{"formula": "cubic strontium fluoride", "sg": "Fm-3m, no. 225", "case": "(111) slab, 6.8 Å film", "xc": "PBE", "surface energy [J/m^2]": 0.34, "expt.": "surface energy = 0.42 J/m² (single crystal, (111) face, cleavage)"}
{"formula": "monoclinic Mo3WTa", "sg": "Cm, no. 8", "case": "(010) slab, 6.7 Å film", "xc": "r2SCAN", "remark": "doubtful: it includes the strain energy of another functional's geometry", "surface energy [J/m^2]": 3.22}
{"formula": "hexagonal PtNi", "sg": "P-6m2, no. 187", "case": "(11-20) slab, 6.7 Å film", "xc": "MEAM (force field)", "surface energy [J/m^2]": 2.01}
{"formula": "beta-AgMgSb", "sg": "P4/nmm", "case": "(100) surface, 8.9 Å film", "xc": "MACE-MPA-0 (machine-learned potential)", "surface energy [J/m^2]": 0.43}
{"formula": "monoclinic ordered In0.25Ga0.75As", "sg": "Cm, no. 8", "case": "(010) slab, 4.1 Å film", "xc": "PBEsol", "remark": "doubtful: it includes the strain energy of another functional's geometry", "surface energy [J/m^2]": 0.49}
{"formula": "delafossite CuInO2", "sg": "R-3m", "case": "(10-10) surface, 4.8 Å film", "xc": "PBE+D3", "surface energy [J/m^2]": 1.62}
{"formula": "orthorhombic manganese phosphide", "case": "(001) slab, 8.8 Å film", "xc": "PBEsol", "remark": "doubtful: it includes the strain energy of another functional's geometry", "surface energy [J/m^2]": 2.38}
{"formula": "Bi2Te3-type indium(III) telluride", "sg": "R-3m, no. 166", "case": "(11-20) slab, 6.4 Å film", "xc": "PBEsol", "surface energy [J/m^2]": 0.47}
{"formula": "orthorhombic InAlSc4N6", "sg": "Cmmm, no. 65", "case": "(010) slab, 13.4 Å film", "xc": "RPBE", "remark": "doubtful: it includes the strain energy of another functional's geometry", "surface energy [J/m^2]": 0.74}
{"formula": "rhombohedral ordered Sc0.5In0.5N", "sg": "R-3m, no. 166", "case": "(11-20) slab, 8.2 Å film", "xc": "PBE", "surface energy [J/m^2]": 1.98}
{"formula": "Ta2VC3", "sg": "Immm", "case": "(010) surface, 8.7 Å film", "xc": "r2SCAN", "surface energy [J/m^2]": 1.51}
{"formula": "monoclinic PdCoSi2", "sg": "P2_1, no. 4", "case": "(100) slab, 9.3 Å film", "xc": "r2SCAN", "remark": "doubtful: it includes the strain energy of another functional's geometry", "surface energy [J/m^2]": 0.97}
{"formula": "rhombohedral ordered SnS0.5Se0.5", "sg": "R-3m, no. 166", "case": "(11-20) slab, 8.4 Å film", "xc": "r2SCAN", "surface energy [J/m^2]": 0.09}
{"formula": "wurtzite aluminum phosphide", "case": "(11-20) slab, 13.5 Å film", "xc": "PBEsol", "surface energy [J/m^2]": 0.91}
{"formula": "trigonal AlB2P3", "sg": "P3m1, no. 156", "case": "(11-20) slab, 8.5 Å film", "xc": "MS2", "remark": "doubtful: it includes the strain energy of another functional's geometry", "surface energy [J/m^2]": 0.96}
{"formula": "face-centered cubic platinum", "case": "(110) slab, 6.9 Å film", "xc": "EAM (force field)", "surface energy [J/m^2]": 1.76, "expt.": "Pt (Fm-3m): mean surface energy = 2.49 J/m² (by extrapolating the liquid's surface tension to 0 K)"}
{"formula": "monoclinic KSbSe2", "sg": "P2/c, no. 13", "case": "(001) slab, 12.5 Å film", "xc": "PBEsol", "remark": "doubtful: it includes the strain energy of another functional's geometry", "surface energy [J/m^2]": 0.18}
{"formula": "CrB-type NiZr", "case": "(110) slab, 12.5 Å film", "xc": "MACE-MPA-0 (machine-learned potential)", "surface energy [J/m^2]": 1.87}
{"formula": "WMo2", "sg": "Fmmm", "case": "(100) surface, 4.7 Å film", "xc": "WC", "remark": "doubtful: it includes the strain energy of another functional's geometry", "surface energy [J/m^2]": 4.07}
{"formula": "rhombohedral Si2CGe", "sg": "R3m, no. 160", "case": "(11-20) slab, 6.9 Å film", "xc": "r2SCAN", "remark": "doubtful: it includes the strain energy of another functional's geometry", "surface energy [J/m^2]": 0.75}
{"formula": "monoclinic AlGaInP3", "sg": "Cm, no. 8", "case": "(010) slab, 8.0 Å film", "xc": "PET-MAD-S 1.6 (machine-learned potential)", "surface energy [J/m^2]": 0.83}
{"formula": "tetragonal Mg4Sb2O", "sg": "I4/mmm, no. 139", "case": "(001) slab, 14.4 Å film", "xc": "MACE-MPA-0 (machine-learned potential)", "surface energy [J/m^2]": 0.39}
{"formula": "LuN", "sg": "Fm-3m", "case": "(001) surface, 11.9 Å film", "xc": "r²SCAN+rVV10", "remark": "doubtful: it includes the strain energy of another functional's geometry", "surface energy [J/m^2]": 1.57}
{"formula": "orthorhombic SnMnCu2", "sg": "Ama2, no. 40", "case": "(100) slab, 6.4 Å film", "xc": "PBE", "remark": "not the ground state; doubtful: it includes the strain energy of another functional's geometry", "surface energy [J/m^2]": 1.01}
{"formula": "tetragonal ordered W0.6Mo0.4", "sg": "I4/mmm, no. 139", "case": "(110) slab, 8.9 Å film", "xc": "r2SCAN", "remark": "doubtful: it includes the strain energy of another functional's geometry", "surface energy [J/m^2]": 3.34}
{"formula": "monoclinic ordered Cd0.5Zn0.5O", "sg": "Cm, no. 8", "case": "(010) slab, 5.1 Å film", "xc": "PBE", "surface energy [J/m^2]": 0.76}
{"formula": "hexagonal iron monoantimonide", "sg": "P6_3/mmc, no. 194", "case": "(10-10) slab, 6.8 Å film", "xc": "CHGNet 0.3.0 (machine-learned potential)", "surface energy [J/m^2]": 0.57}
{"formula": "trigonal AlYN2", "sg": "P3m1, no. 156", "case": "(11-20) slab, 5.2 Å film", "xc": "PET-MAD-S 1.6+D3(BJ) (machine-learned potential)", "surface energy [J/m^2]": 1.41}
{"formula": "orthorhombic ordered Ga0.8Al0.2Bi", "sg": "Imm2, no. 44", "case": "(100) slab, 9.0 Å film", "xc": "PBEsol", "surface energy [J/m^2]": 0.41}
{"formula": "monoclinic AuCu", "sg": "C2/m, no. 12", "case": "(010) slab, 5.5 Å film", "xc": "PET-MAD-S 1.6 (machine-learned potential)", "surface energy [J/m^2]": 1.28}
{"formula": "trigonal ordered Mg0.25Cd0.75Se0.5Te0.5", "sg": "P3m1, no. 156", "case": "(11-20) slab, 6.8 Å film", "xc": "PBEsol", "remark": "doubtful: it includes the strain energy of another functional's geometry", "surface energy [J/m^2]": 0.37}
{"formula": "C49 TiSi2", "sg": "Cmcm", "case": "(001) surface, 5.4 Å film", "xc": "LDA", "surface energy [J/m^2]": 2.08}